Calculated properties

With B1WC, we obtain for Cl_F in K₂TlGaF₆ (R3̄, No. 148) (1 in 18) a calculated widest gap near the Fermi level of 5.986 eV and a calculated gap between filled and empty levels of 5.986 eV.
Calculations on a Co₃Ni(100) slab (Pmmn, No. 59) (7.9 Å film) with PBEsol yield a mean distance to the nearest neighbour of 2.389 Å, a distance between the film's outermost nuclei of 5.952 Å and a shortest distance between two atoms of 2.379 Å.
Calculations on MgInBr₃ (Pnma, No. 62) with PBEsol yield a volume of 27.8 Å³ per atom. In the lab, MgInBr3 (Pnma) shows a volume of 28.69 Å³/atom (diffraction).
Calculations on Ti₄CuNi₇Al₄ (P4̄3m, No. 215) with r2SCAN yield a volume of 12.6 Å³ per atom.